Compound	Space group	Case	experiment	Method	Remark	Result
Gd₂NiZn₃	Pmm2, No. 25	+1.5% uniaxial strain along [010], other dimensions held	-	PBEsol	-	net moment 2.4 μB per atom
Cd₅ZnSSe₅	P3m1, No. 156	-3% biaxial strain in the (0001) plane, other dimensions held	-	HSE06	-	calculated band gap 1.6 eV
C₁₂H₄I₄O₂S₄	P-1, No. 2	+1% biaxial strain in the (100) plane	unstrained C12H4I4O2S4 (P-1): volume 17.76 Å³/atom (300 K, diffraction)	optPBE-vdW	-	volume 18 Å³ per atom
CdHgSSe	I-4m2	-	-	LDA	-	bulk modulus 62 GPa
C12H16NiO2S8	P-1	-	-	LDA	doubtful	hole mass (harmonic mean over directions) 1.495 m_e
CoPtPd₂	I-4m2, No. 119	-	-	PBEsol	-	density of states within about 0.2 eV of the Fermi level 1.155 states/eV per atom; mean Fermi velocity 3.064 10⁵ m/s; spin polarisation near the Fermi level -43.89 %; largest spin moment on one atom 2.047 μB
CrTa₄NbB₆	P2/m, No. 10	on the lattice of CrTa4NbC6	-	LDA	-	density of states within about 0.4 eV of the Fermi level 0.279 states/eV per atom
NiPd₅Cd₂	I4/mmm, No. 139	-	-	WC	-	density of states within about 0.2 eV of the Fermi level 1.002 states/eV per atom; spin polarisation near the Fermi level -32.52 %; largest spin moment on one atom 0.690 μB